GaN in P42/mnm, at 8 GPa
functional: GW (G0W0 from HSE06)
computed energy gap: 3.88 eV
experiment: GaN (wurtzite, P63mc) at ambient pressure: band gap 3.51 eV (2 K)

ordered CdS0.25Se0.5Te0.25 in P-4m2
functional: HSE06 hybrid DFT
computed energy gap: 1.34 eV

AuAgCl6 in R-3
functional: DD-PBE0
remark: doubtful: the step to a band edge, which was taken from another method's bands, may not hold here
computed energy gap: 1.31 eV

MgGa2HfO6 in R3, +2.4% uniaxial strain along [11-20], other dimensions held
functional: HSE06 hybrid DFT
computed energy gap: 5.19 eV

ZrPtRuZn in F-43m
functional: HSE06 hybrid DFT
computed energy gap: 0.00 eV

BaCoNiP2 in I-4m2
functional: DFT-LDA
computed energy gap: 0.00 eV

ordered In0.25Al0.75As in P3m1
functional: HSE06 hybrid DFT
computed energy gap: 1.80 eV

WRhO4 in Cmmm, on the lattice of WCrO4
functional: HSE06 hybrid DFT
computed energy gap: 0.00 eV

BeZn3S4 in P-4m2
functional: evGW0@r²SCAN
computed energy gap: 4.32 eV

La3YO6 in P3m1
functional: DD-PBE0
computed energy gap: 6.01 eV

LiTiIrSn in F-43m, on the lattice of LiHfIrSn
functional: DFT (PBEsol)
computed energy gap: 0.93 eV

Sc2AlN3 in I4/mmm, at 1.5 GPa
functional: HSE06 hybrid DFT
computed energy gap: 1.30 eV

cubic antiperovskite Ca3GeO in Pm-3m
functional: r²SCANh
computed energy gap: 0.61 eV
experiment: Ca3GeO (Imma): band gap 0.8 eV (powder, diffuse reflectance)

Rb2CaCl2I2 in I4/mmm, -1% biaxial strain in the (001) plane
functional: DD-RSH-CAM
computed energy gap: 6.86 eV

ordered SrGaAlTe0.5S3.5 in Cm, +1.2% uniaxial strain along [100]
functional: r2SCAN meta-GGA
computed energy gap: 3.17 eV

Sn2PtS3Se3 in P3m1, +2.4% uniaxial strain along [0001]
functional: mTASK
computed energy gap: 1.01 eV